First-principles data

B2 CoAl(110) (space group Pm-3m, No. 221), 10.0 Å slab / GGA-PBE / work function 5.02 eV
orthorhombic HfTiNi2Sn2(110) (space group Pmn21, No. 31), 7.6 Å slab / GGA-PBE / work function 4.00 eV
AuGa2 (space group Fm-3m), (111) surface, 14.3 Å film / PBE+D3(BJ) / work function 4.22 eV
orthorhombic ordered W0.5Mo0.5Si2(010) (space group Pmmn, No. 59), 11.8 Å slab / GGA-PBE / work function 4.47 eV
Nb2C, (100) film, about 11 Å thick / r²SCAN / work function 3.28 eV
PtNi3, (111) film, with a thickness of about 8 Å / GGA-PBEsol / work function 5.32 eV
WP2 (space group Cmc21), (010) surface, 16.7 Å film / r²SCAN / work function 5.00 eV
trigonal CaMn2PAs(11-20) (space group P3m1, No. 156), 7.5 Å slab / LDA / work function 3.98 eV
orthorhombic TiOBr (space group Pmmn, No. 59), sheet, 1L nanosheet / LDA / work function 5.12 eV
CuO, (101) film, with a thickness of about 8 Å / LDA / work function 5.79 eV
orthorhombic MgAl2(010) (space group Cmmm, No. 65), 12.6 Å slab / LDA / work function 4.03 eV
NiFe (space group C2/m), (100) surface, 8.1 Å film / GGA-PBEsol / work function 5.02 eV
monoclinic ordered Hf0.5Ti0.5Ge(010) (space group P21/m, No. 11), 9.5 Å slab / GGA-PBEsol / work function 3.77 eV
monoclinic CdFeBr4 (space group C2/m, No. 12), sheet, 1L nanosheet / r2SCAN+rVV10 / work function 5.38 eV
BaAl2P2 (space group P63/mmc), (11-20) surface, 6.0 Å film / GGA-PBE / work function 3.30 eV
rhombohedral C (space group R-3m, No. 166), sheet, 1L nanosheet / optB86b-vdW (remark: doubtful) / work function 4.36 eV [observed: C (graphene monolayer, P63/mmc): work function = 4.4 eV (monolayer, UPS)]
orthorhombic PdAuSn8(010) (space group C222, No. 21), 5.9 Å slab / WC / work function 4.25 eV
cubic LiRhAl2(110) (space group Fm-3m, No. 225), 10.6 Å slab / r²SCAN / work function 4.34 eV
hcp Al (space group P63/mmc), (10-10) surface, 9.8 Å film / PW91 / work function 4.34 eV [observed: Al (α-Al, fcc, Fm-3m): work function = 4.28 eV]
monoclinic ordered GaP0.5As0.5(001) (space group C2/m, No. 12), 13.6 Å slab / SCAN / work function 5.16 eV
FeSnAs (space group Pmn21), (100) surface, 4.5 Å film / revPBE (remark: doubtful) / work function 4.08 eV
AuCu3, (111) film, with a thickness of about 11 Å / PW91 / work function 4.92 eV
InFe3O4Cl4, sheet / LDA (remark: not the ground state) / work function 6.77 eV
TaGe2, (0001) film, around 9 angstroms thick, outermost germanium swapped out for arsenic / GGA-PBE / work function 4.39 eV